MoAu5 [P-62m] by GGA-PBEsol => volume 16.7 Å^3/atom
FeZnPb2O6 [R3], -1.5% uniaxial strain parallel to [0001] by GGA-PBEsol => computed band-gap energy 0.00 eV
InSiTe3 [P-31m], +0.5% biaxial strain in the (0001) plane by r2SCAN+D3(BJ) => elastic strain energy 0.493 meV per atom, mean in-plane stress (negative in compression) 0.506 GPa
AgCu7 [P-6m2] by SevenNet-0 (machine-learned potential) (remark: without LO-TO splitting) => highest Γ-point phonon frequency 253 cm-1
ZrSiS4 [I41/amd], 1 GPa by PET-OMat-S (machine-learned potential) => volume 21.3 Å^3/atom
K2PdF6 [Fm-3m] by SCAN+rVV10 => effective mass of electrons 1.80 mₑ
Zr4InGaC2 [R-3m] by GGA-PBEsol => formation energy -0.78 eV atom⁻¹
Hf3Nb2N5 [C2/m] by PET-OMAD-S (machine-learned potential) => bulk modulus B 253 GPa
L12 Mn3Ge [Pm-3m] by LDA => net spin moment 1.16 μB/atom; vs lab value: Mn3Ge (D0_22, I4/mmm): saturation moment per atom = 0.23 μB (298 K, composition Mn3.4Ge)
C2N2Se3 [Pnma] by rVV10 => effective mass of electrons 0.70 mₑ
SnBr2I2 [C2/c], 1 GPa by r2SCAN+D3(BJ) (remark: doubtful) => direction-averaged hole mass mh (harmonic mean) 1.680 mₑ
CaMgCo4 [F-43m], -0.75% uniaxial strain parallel to [001] by N12 => D(E) averaged from about 0.2 eV below to about 0.2 eV above EF 1.381 states/eV per atom, spin polarisation in the vicinity of the Fermi level -67.19 %, highest spin magnetic moment among all atomic sites 1.367 Bohr magnetons
VRu7 [Fm-3m] by PBEsol+DMFT => maximum dynamically screened moment of a d shell in the paramagnetic state 0.143 Bohr magnetons, instantaneous d-shell moment (maximum over sites) 1.837 Bohr magnetons, quasiparticle mass enhancement 1.220
ZnY2Pd3 [P4/mmm], at the lattice parameters of MgY2Pd3 by GGA-PBEsol (remark: doubtful: the k-mesh, or the interpolation on it, may be too coarse) => D(E) averaged from about 0.2 eV below to about 0.2 eV above EF 0.546 states/eV per atom
CsTlSe [P4/nmm] by r²SCAN => formation energy -0.87 eV atom⁻¹
La2Ir4GeSi3 [P-4m2] by r²SCAN => volume 17.9 Å^3/atom
β′-TaRu, -0.5% equibiaxial strain in (100) by GGA-PBEsol => volume 15.4 Å^3/atom; vs lab value: unstrained TaRu (P4/mmm): volume = 15.79 Å³/atom (diffraction)
MoSn3Se8 [P3m1] by LDA (remark: doubtful: it includes the strain energy of another functional's geometry) => formation energy -0.29 eV atom⁻¹
AlB2-type TaB2 by PET-MAD-S 1.6 (machine-learned potential) => volume 9.1 Å^3/atom; vs lab value: volume = 8.81 Å³/atom (diffraction)
Ti4Si5Ge3 [Cm] by r²SCAN => density 5.109 g cm⁻³, ⟨dNN⟩ 2.531 Å, cell length a 7.141 Å, cell length b 7.195 Å, lattice parameter c 7.182 Å, conventional unit cell angle β 104.4 °
Sr3PSb [Pmmn] by PET-OMAD-S (machine-learned potential) => volume 33.1 Å^3/atom
Sc2InGaO6 [R3], ordered R3 structure with 33% unlike-atom pairs by GGA-PBEsol => volume 12.2 Å^3/atom
Sc2GeO5 [C2/c], +1% uniaxial strain along [010] by AM05 => effective mass of electrons 1.03 mₑ
GdNiO2 [R-3m] by MACE-MPA-0 (machine-learned potential) => bulk modulus B 114 GPa